Calculated properties

1. Ca2 Hg1 S1 Se2 [Cmc2_1]: TASK calculated band-gap energy 2.55 eV
2. Hg1 Se1 Te1 Zn1 [P3m1]: PBEsol0+SOC (remark: doubtful: the cell isn't fully relaxed) calculated band-gap energy 0.47 eV
3. Mg3ZnO4 [Pmmm], +1.2% biaxial strain in the (001) plane: r2SCANh calculated band-gap energy 4.60 eV
4. Ag4 V1 [C2/m]: PBEsol+DMFT calculated band-gap energy 0.00 eV
5. Nb1 S2 Se2 Sn1 [P-6m2], under 1 GPa pressure: TASK calculated band-gap energy 0.00 eV
6. Ba4Te3O [Pm-3m]: GW (G₀W₀@r2SCAN) calculated band-gap energy 1.48 eV
7. In1 P1 S4 [I-4], +0.5% [001] uniaxial strain: HSE06 calculated band-gap energy 3.55 eV [lab value: unstrained In1 P1 S4 (I-4): band gap = 3.44 eV]
8. Au1 W5 [Cmmm], lattice fixed to that of Ta5Au: HSE06 calculated band-gap energy 0.00 eV
9. N2 Si1 Zn1 [R3m]: DD-r2SCANH calculated band-gap energy 2.39 eV
10. Ti3Ga [Pm-3n]: MS-B86bl calculated band-gap energy 0.00 eV
11. La1 Mg2 O6 Ta1 [C2/m]: DSH calculated band-gap energy 5.88 eV
12. Be1 Te2 Zn1 [R3m], +2.4% (0001) biaxial strain: r2SCAN0 calculated band-gap energy 3.62 eV